Computed values

| crystal | space group | case | theory | remark | calculated band gap [eV] | measured |
|---|---|---|---|---|---|---|
| TiBi₂₄Sb₇Te₄₈ | Cm | - | HSE06 | - | 1.0 | - |
| ZrGe | Cmcm | NSP calculation | r2SCAN | - | 0.0 | ZrGe (Pnma): band gap = 0 eV (metallic, no gap) |
| HfTaSe4 | C2/m | - | vdW-DF-cx | - | 0.0 | - |
| Ti₈V₁₅O₅₆As | R3 | - | HSE06 | - | 3.5 | - |
| SnBaO₃ | R3̄ | - | HSE06 | - | 4.5 | SnBaO3 (perovskite, Pm-3m): band gap = 3.1 eV |
| BeAg₂SiTe₄ | I4̄ | - | HSE06 | - | 1.8 | - |
| CuPbAsO₄ | P1̄ | - | HSE06 | - | 3.2 | - |
| GaCd₂CuSe₄ | I4̄2m | - | DD-r²SCANH with spin-orbit coupling | - | 1.3 | - |
| LaI4 | P-1 | - | HSE06 | - | 2.4 | - |
| SnCu₂Li | P6₃/mmc | - | PBEsol | - | 0.0 | - |
| Cu2InAlS4 | I-4 | - | HSE06 | - | 2.1 | - |
| Bi2InNbO7 | Imma | - | an optimally tuned hybrid with spin-orbit coupling | - | 2.9 | Bi2InNbO7 (Fd-3m): optical gap = 2.7 eV (powder, diffuse reflectance) |
| ZnNd₂BaO₅ | I4/mcm | - | HSE06 | 4f levels left out | 4.5 | - |
| Au₂ZnF₈ | P2₁/c | - | evGW0 | - | 6.0 | - |
| UCr₂O₆ | P3̄1m | - | HSE06 | - | 2.7 | - |
| Al₂SiTe | Pna2₁ | - | HSE06 | - | 1.6 | - |
| BiBO₃ | P2₁/c | - | HSE06 | - | 4.3 | - |
| Ag₁₆Hg₇Ge₈NbS₃₂ | P1 | - | HSE06 | - | 0.5 | - |
| IrZn15Sn16Sb32 | P-4 | - | HSEsol | - | 0.0 | - |
| AlRbTe₂ | I4/mcm | - | an optimally tuned hybrid with spin-orbit coupling | - | 3.0 | - |
| Sr₂₄BiSb₇B₈O₂₄ | P3̄m1 | - | r²SCANh | - | 3.0 | - |
| Ga₂Ra₂O₅ | Pbca | - | r2SCAN | - | 3.3 | - |
| TaIn₇Se₂₀ | P1 | - | HSE06 | - | 1.5 | - |
| SnAlAgSe₄ | I4̄ | - | HSE06 | - | 2.0 | SnAlAgSe4 (tetragonal): band gap = 1.85 eV |
| GeSi7 | P-43m | - | an optimally tuned hybrid with spin-orbit coupling | - | 0.9 | - |
| Ag2MgGeO4 | I-4 | - | r2SCAN | - | 0.8 | - |
| Na5PS4F2 | Amm2 | - | HSE06 | - | 3.7 | - |
| Zr2CuSb3 | P21/m | - | r²SCAN+rVV10 | - | 0.0 | - |
| Ba16Cu15InO24 | Cm | - | r²SCANh | - | 1.7 | - |
| BiAl₂As | P4̄m2 | - | HSE06 | - | 0.8 | - |
| T2-Al₂MgC₂ | - | - | HSE06 | - | 2.5 | - |
| eulytite (Bi₄Si₃O₁₂) | - | - | DD-RSH-CAM with spin-orbit coupling | - | 6.0 | optical gap = 4.35 eV (single crystal, transmission cut-off wavelength) |